DFT-r2SCAN run on Pd7Al3 (space group C2/m) finished: mean atomic volume = 14.4 A^3/atom
DFT-r2SCAN run on CsKSnS3 (space group C2/m) finished: mean atomic volume = 33.7 A^3/atom
DFT-r2SCAN run on Ge2AsS2 (space group C2/m) finished: mean atomic volume = 24.9 A^3/atom
DFT-r2SCAN run on MnRhGe (space group Pnma) finished: mean atomic volume = 14.9 A^3/atom; vs measured: MnRhGe (Ima2): volume 14.71 Å³/atom (diffraction)
DFT-r2SCAN run on L12 FePt3 finished: mean atomic volume = 14.7 A^3/atom; vs measured: volume 14.42 Å³/atom (diffraction)
DFT-r2SCAN run on Li2PtO3 (space group Fddd), no spin finished: mean atomic volume = 9.3 A^3/atom
DFT-r2SCAN run on Sr3Ga3Ge2TaO14 (space group P321) finished: mean atomic volume = 13.6 A^3/atom
DFT-HSE06 run on AgCd2AlS4 (space group I-42m) finished: mean atomic volume = 23.4 A^3/atom
DFT-r2SCAN run on CaO, without spin polarization finished: mean atomic volume = 13.8 A^3/atom; vs measured: CaO (Fm-3m): volume 13.91 Å³/atom (diffraction)
DFT-r2SCAN run on NiPdGe (space group Pnma) finished: mean atomic volume = 13.4 A^3/atom
r2SCAN+rVV10 run on wurtzite-stannite Cu2CdSiS4 finished: mean atomic volume = 18.9 A^3/atom; vs measured: volume 19.24 Å³/atom (diffraction)
DFT-r2SCAN run on Ca3Se2S (space group Immm) finished: mean atomic volume = 25.1 A^3/atom
DFT-r2SCAN run on beta-SrBr2 (space group Fm-3m) finished: mean atomic volume = 33.8 A^3/atom; vs measured: SrBr2 (P4/n): volume 32.22 Å³/atom (diffraction)
optB86b-vdW run on LiZr3Te6 (space group P-3m1) finished: mean atomic volume = 27.8 A^3/atom
DFT-r2SCAN run on SrMgP2O7 (space group P21/c) finished: mean atomic volume = 12.8 A^3/atom; vs measured: volume 12.72 Å³/atom (293 K, diffraction)
r2SCAN+rVV10 run on Y2BiO (space group P4/nmm) finished: mean atomic volume = 22.1 A^3/atom
DFT-r2SCAN run on Cd5TeS4 (space group I-4) finished: mean atomic volume = 27.1 A^3/atom
DFT-HSE06 run on γ-TeO2 (space group P2_12_12_1) finished: mean atomic volume = 16.5 A^3/atom; vs measured: volume 15.23 Å³/atom (diffraction)
DFT-r2SCAN run on MgTi5N6 (space group C2/m) finished: mean atomic volume = 9.5 A^3/atom
r2SCAN+rVV10 run on La3CoSn7 (space group Amm2) finished: mean atomic volume = 26.3 A^3/atom
r2SCAN+rVV10 run on Hg8Cd7WTe8S8 (space group P1) finished: mean atomic volume = 29.8 A^3/atom
r2SCAN+rVV10 run on InAsTe (space group Pnma) finished: mean atomic volume = 30.4 A^3/atom
r2SCAN+rVV10 run on LaNiI (space group P-3m1) finished: mean atomic volume = 29.4 A^3/atom
r2SCAN+rVV10 run on MgO finished: mean atomic volume = 9.2 A^3/atom; vs measured: volume 9.34 Å³/atom (300 K, diffraction)